Computed values

1. Co-åkermanite (Ca2CoSi2O7): PBEsol largest spin moment on one atom 2.411 μB [experiment: ordered moment 3.1 μB (melilite (averaged tetragonal structure), single crystal, for Co, 2 K, single-crystal neutron diffraction)]
2. beta-BiFeO3 (space group Pnma), (100) surface, 11.1 Å film: PBEsol (remark: not the ground state; doubtful: the result may have an error that comes from the set-up or the analysis) largest spin moment on one atom 2.853 μB
3. trigonal LiMnIrO6 (space group P312, No. 149), (11-20) facet, film thickness 10.0 Å: HISS largest spin moment on one atom 2.721 μB
4. rhombohedral Fe3S8 (space group R-3, No. 148): HSE06 largest spin moment on one atom 0.562 μB
5. tetragonal KNaSmNbO5 (space group P4/nmm, No. 129), (100) facet, film thickness 5.6 Å: r2SCAN largest spin moment on one atom 4.858 μB
6. rhombohedral Zn8In8PO19 (space group R3m, No. 160): r2SCAN largest spin moment on one atom 0.321 μB
7. monoclinic MnGeO3 (space group C2/c, No. 15), (001) facet, film thickness 5.2 Å: LDA (remark: not the ground state) largest spin moment on one atom 4.598 μB
8. orthorhombic BaMo2F8 (space group Immm, No. 71): BEEF-vdW (remark: not the ground state) largest spin moment on one atom 2.576 μB
9. Ag2BC11F10 (space group Cm), far pair: r2SCAN+D3(BJ) largest spin moment on one atom 0.131 μB, interaction energy of the pair (negative for attraction) -0.004 eV
10. clinopyroxene NaFeGe2O6, (110) facet, film thickness 13.1 Å: r2SCAN+rVV10 (remark: not the ground state) largest spin moment on one atom 4.025 μB
11. tetragonal Hf3Zr2VN6 (space group P4mm, No. 99), neutral hafnium vacancy defect (Va_Hf) (site 3 of 3), 48-site supercell: HSE06 (remark: not the ground state) largest spin moment on one atom 2.053 μB
12. RbMoPO5Cl (space group P4/nmm), (100) surface, 6.5 Å film: r2SCAN largest spin moment on one atom 0.885 μB
13. monoclinic Cs2OsO2F4 (space group C2/m, No. 12), neutral native fluorine interstitial (F_i), 36-site supercell: r2SCAN+D3(BJ)-ATM (remark: doubtful: differences from other cells or methods may come from unequal k-meshes, smearings or other settings) largest spin moment on one atom 0.222 μB
14. double perovskite Sc2MnNiO6: vdW-DF2 (remark: not the ground state) largest spin moment on one atom 2.727 μB
15. tetragonal Cs2ReFBr5 (space group I4mm, No. 107), (100) facet, film thickness 14.9 Å: optPBE-vdW (remark: not the ground state) largest spin moment on one atom 2.365 μB
16. orthorhombic Ba2MnS3 (space group Pnma, No. 62): r2SCAN (remark: not the ground state) largest spin moment on one atom 4.296 μB [experiment: ordered moment 3.38 μB (orthorhombic Pnma, single crystal, for Mn, 4 K, single-crystal neutron diffraction)]